{"compound": "NaI", "space_group": "Fm-3m", "method": "PBE+D3(BJ)", "volume [A^3/atom]": 32.2, "lab value": "volume 33.90 Å³/atom (diffraction)"}
{"compound": "ordered WGe₀.₂₅Si₁.₇₅", "space_group": "Pm", "system": "biaxially strained by +1.6% in the (001) plane", "method": "PBE", "cell parameter a [Å]": 4.647, "unit-cell parameter b [Å]": 4.664, "lattice constant c [Å]": 7.900, "volumetric mass density [g/cm^3]": 9.743, "mean nearest-neighbour distance [Å]": 2.610, "min. Ge–1NN distance [Å]": 2.661}